formula; space group; case; functional; remark; result; experiment
trigonal Ti5TaAl2C4; P3m1; -; GGA-PBEsol; -; "elastic constant C33 315.2 GPa; elastic constant C44 140.2 GPa; Hill-averaged Poisson ratio 0.189; longitudinal sound speed in the polycrystalline material 7.919 km s⁻¹; speed of sound (shear waves, polycrystal) 4.905 km s⁻¹; Debye temperature (elastic) 693.5 K"; -
orthorhombic SrZn2O3; Cmmm; -; WC; -; calculated E_gap 0.4 eV; -
monoclinic ZnBi2F8; C2/m; -; HSE; -; calculated min. direct gap 6.241 eV; -
hexagonal close-packed Ca; -; -; HSE12s; -; density of electronic states g(E) within roughly 0.4 eV on either side of the Fermi level 1.015 states/eV per atom; -
rhombohedral BaPd; R-3m; -; r²SCAN; doubtful; "lowest optical phonon frequency at Γ (imaginary shown as negative) 48.50 1/cm; ρ_ph(300 K) in the ab plane 23.24 μΩ·cm; phonon-limited electrical resistivity ρ_c at 300 K 21.74 μΩ·cm; electron-phonon interaction constant lambda 0.086; 300 K electron mean free path 31.22 nm"; -
ZnAg; P-3m1; -; r²SCAN; -; cell volume per atom 16 A^3/atom; ZnAg (Pm-3m): volume 15.72 Å³/atom (diffraction)
monoclinic RhScBr6; C2; -; LC-ωPBE; -; calculated min. direct gap 8.324 eV; -
Zr2GaAl3; R-3m; -; HSE; without LO-TO splitting; highest optical phonon frequency at Γ 465 1/cm; -
B2 CaPd; -; -; GGA-PBEsol; doubtful; average v_F 4.515 10⁵ m/s; -
NiAs-type PtSn; P63/mmc; +1.6% biaxial strain in the (11-20) plane, other dimensions held; HSE; -; "density of electronic states g(E) within roughly 0.2 eV on either side of the Fermi level 0.313 states/eV per atom; average v_F 12.18 10⁵ m/s; E(ε) − E(0) 10.37 meV atom⁻¹; mean biaxial stress (tension positive) 4.978 GPa"; -
tetragonal Mg2ZnO3; I4/mmm; +2.4% uniaxial strain along [110], other dimensions held; PBE0; -; calculated min. direct gap 5.651 eV; -
monoclinic AlBN2; Pm; +0.75% biaxial strain in the (100) plane; PBEsol on HSE06 bands + spin-orbit coupling; -; "mean mobility of electrons over crystal directions at 300 K 135.4 cm² V⁻¹ s⁻¹; electron mobility at 300 K averaged over directions in the strained plane 158.4 cm² V⁻¹ s⁻¹"; -
orthorhombic CaIrAg; Imma; -; GGA-PBEsol; -; E_form -0.2 eV per atom; -
HfZr2NiRu2; I4mm; -; HSEsol; doubtful: the cell and its end members may not have kept one structure; mixing enthalpy with respect to P4/mmm HfZr2Ru3 and P4/mmm HfZr2Ni3 37.90 meV atom⁻¹; -
triclinic ordered In0.25Ga0.5Al0.25Sb0.75As0.25; P1; -; GGA-PBEsol; -; compression modulus 53 GPa; -
V3GaO6; R3; -; SOGGA; -; cell volume per atom 10 A^3/atom; -
cubic Mn2CoSn; F-43m; -; PBEsol+DMFT; -; "long-time d-shell moment in the paramagnet (maximum over sites) 3.561 Bohr magnetons; highest instantaneous on-site magnetic moment of the d electrons 3.710 Bohr magnetons"; -
wurtzite MgTe; P63mc; -3% uniaxial strain along [11-20]; r²SCAN; -; static ε_r 7; unstrained MgTe (β, wurtzite, P63mc): static permittivity 6.1
triclinic PtS2Cl6; P-1; at 6 GPa; r²SCAN+D3(BJ); -; "a-axis lattice constant 4.717 Å; length of lattice vector b 5.511 Å; lattice parameter c 7.544 Å; calculated density 4.250 g cm⁻³; nearest-neighbor distance averaged over all atoms 2.104 Å; shortest bond length from Pt to its first coordination sphere 2.242 Å"; PtS2Cl6 (P-1): a = 4.339, b = 6.821, c = 8.174 Å (on the paper's own axes)
IrCo4; R-3m; -; PET-OMat-S (machine-learned potential); -; E_form 0.1 eV per atom; -
TiIrGe; P-6m2; -0.75% uniaxial strain along [0001]; HSE; without LO-TO splitting; highest optical phonon frequency at Γ 267 1/cm; -
Al3N2As; I-4m2; -; HSE; -; lowest optical phonon frequency at Γ (imaginary shown as negative) 145.4 1/cm; -
orthorhombic HfTa2NbC4; Pmmm; -; r²SCAN; -; density of electronic states g(E) within roughly 0.2 eV on either side of the Fermi level 0.299 states/eV per atom; -
cubic MgLu3O; Pm-3m; -; DFT-LDA; -; lowest optical phonon frequency at Γ (imaginary shown as negative) 99.45 1/cm; -
Li3Tl; Fm-3m; -0.5% biaxial strain in the (111) plane; HSE; -; cell volume per atom 18 A^3/atom; unstrained Li3Tl (Fm-3m): volume 18.55 Å³/atom (diffraction)
hexagonal ordered WSe1.5Te0.5; P-6m2; -; HSE06+D3(BJ); -; E_form -0.5 eV per atom; -
tetragonal Fr2KH3; I4/mmm; -; LDA+SOC; -; Debye temperature (elastic) 152.2 K; -
tetragonal CsKOsO4; I-4; -; SCAN+rVV10; -; electron effective mass 3.43 mₑ; -
hcp Cd; P63/mmc; -; HSE; without LO-TO splitting; highest optical phonon frequency at Γ 103 1/cm; -
BaMgO2; P3121; -; optPBE-vdW; -; cell volume per atom 17 A^3/atom; -
NbTa4Mo; P3m1; -; GGA-PBEsol; without LO-TO splitting; highest optical phonon frequency at Γ 209 1/cm; -
K2HgSnSe4; I-42m; -; PBEsol+D3(BJ); -; cell volume per atom 26 A^3/atom; volume 28.27 Å³/atom (diffraction)